Calculated properties

Compound & Symmetry & System & Method & Remark & Result & measured \\
\hline
Ga$_3$AsSb$_2$ & Imm2 & on the lattice of In3AsSb2 & DFT-PBEsol & without LO-TO splitting & highest Γ-point phonon frequency 191 1/cm & - \\
zincblende ZnTe & - & - & DFT (LDA) & - & bulk modulus K 55 GPa & bulk modulus 51 GPa (zincblende) \\
beta-tin-type InSb & I-4m2 & +0.8% biaxial strain in the (001) plane & PET-MAD-S 1.6 (machine-learned potential) & - & strain energy per atom 1.156 meV per atom; average in-plane stress (σ$_{xx}$ + σ$_{yy}$)/2 (tensile > 0) 0.831 GPa & - \\
Zr2SSeTe2 & P3m1 & on the lattice of Mo2SSeTe2 & DFT (LDA) & - & electronic density of states near the Fermi level (within about 0.2 eV) 0.933 states/eV per atom & - \\
Ca$_2$TiSnO$_6$ & P4mm & on the lattice of Pb2TiSnO6 & DFT-r2SCAN & - & computed lowest direct bandgap 2.841 eV & - \\
WMoTe$_4$ & - & 2D slab, +1.5% uniaxial strain in its plane, at right angles to a shortest lattice vector, other dimensions held & DFT-PBEsol & - & average nearest-neighbour interatomic distance 2.709 Å; thickness excluding van der Waals radii 3.592 Å; min. W–1NN distance 2.712 Å; maximum first-shell bond length around tungsten 2.718 Å & - \\
K2TeOF4 & Cmcm & - & HSE06@PBE & - & computed band gap 6.54 eV & - \\
Au$_2$Ta$_2$P$_3$Cl$_3$ & Amm2 & - & DFT-PBEsol & - & electronic density of states near the Fermi level (within about 0.2 eV) 0.379 states/eV per atom & - \\
Mg$_2$FeH$_6$ & Fm$\bar{3}$m & - & DFT-PBE & - & a-axis length 6.399 Å; crystal density 2.801 g/cm^3; average nearest-neighbour interatomic distance 1.720 Å & a = 6.43 Å (diffraction), density 2.76 g/cm³ \\
CdZn$_3$O$_4$ & Amm2 & -0.5% biaxial strain in the (001) plane & DFT-PBE & doubtful: the gap is so narrow that the bands may be inverted & directional harmonic mean hole mass ⟨1/m$_h$*⟩⁻¹ 0.162 m₀ & - \\
Mg$_2$Mn$_3$AlSe$_8$ & R$\bar{3}$m & +2% biaxial strain in the (11-20) plane, other dimensions held & DFT-PBEsol & - & average nearest-neighbour interatomic distance 2.578 Å; min. Mn–1NN distance 2.574 Å; maximum first-shell bond length around manganese 2.591 Å & - \\
In$_3$GaO$_6$ & R3 & - & PET-OMat-S (machine-learned potential) & - & volume per atom 12.4 A^3/atom & - \\
Sc$_6$AlN$_7$ & R$\bar{3}$m & - & DFT-r2SCAN & doubtful: it includes the strain energy of another functional's geometry & enthalpy of formation -2.07 eV per atom & - \\
PbI2 & - & sheet & HSE06@PBE & - & computed band gap 3.19 eV & - \\
In$_2$BSb$_3$ & P$\bar{3}$m1 & - & DFT-PBEsol & - & crystal density 7.211 g/cm^3; average nearest-neighbour interatomic distance 2.867 Å; a-axis length 3.451 Å; c-axis lattice parameter 13.53 Å; average nearest-neighbor distance at the 6-coordinate B site 2.430 Å & - \\
FeNiB2 & Imma & +4.5% biaxial strain in the (001) plane & DFT-PBEsol & - & maximum first-shell bond length around boron 2.214 Å; relative change in the (001) interplanar spacing -2.957 % & - \\
FeCo$_2$ & C2/m & - & DFT-PBEsol & - & electronic density of states near the Fermi level (within about 0.2 eV) 0.930 states/eV per atom; DOS spin polarization near E$_F$ -50.02 %; maximum site-projected spin moment 2.454 Bohr magnetons & - \\
KBiF4 & Cmmm, #65 & - & DFT-r2SCAN & doubtful & directional harmonic mean hole mass ⟨1/m$_h$*⟩⁻¹ 2.518 m₀ & - \\
TaVO$_5$ & I4mm & - & DFT-PBE & - & volume per atom 17.2 A^3/atom & TaVO5 (Pnma): volume 16.19 Å³/atom (diffraction) \\
Ba$_4$HfSnO$_8$ & C2/m & - & DFT (LDA) & - & crystal density 7.217 g/cm^3; average nearest-neighbour interatomic distance 2.218 Å; a-axis length 13.89 Å; b-axis length 4.119 Å; c-axis lattice parameter 8.202 Å; angle between the a and c axes of the conventional cell 107.2 deg & - \\
L10 NiZn & P4/mmm & +0.5% uniaxial strain along [110] & DFT-PBE & - & electronic density of states near the Fermi level (within about 0.2 eV) 0.312 states/eV per atom; strain energy per atom 0.110 meV per atom; σ (uniaxial, tension positive) 0.510 GPa & - \\
Bi$_2$Te$_2$Se & - & 2D slab, +3% biaxial strain in its plane & WC & - & directional harmonic mean hole mass ⟨1/m$_h$*⟩⁻¹ 0.537 m₀ & - \\
NiOCl & - & 2D slab & DFT-PBEsol & - & net spin moment 0.11 μB/atom & - \\
VMo2TaC4 & R3m & -1.5% biaxial strain in the (10-10) plane & DFT-PBE & - & c-axis lattice parameter 29.49 Å; crystal density 9.677 g/cm^3; average nearest-neighbour interatomic distance 2.136 Å; min. C–1NN distance 2.071 Å; maximum first-shell bond length around carbon 2.236 Å; relative change in the (10$\bar{1}$0) interplanar spacing 1.139 % & - \\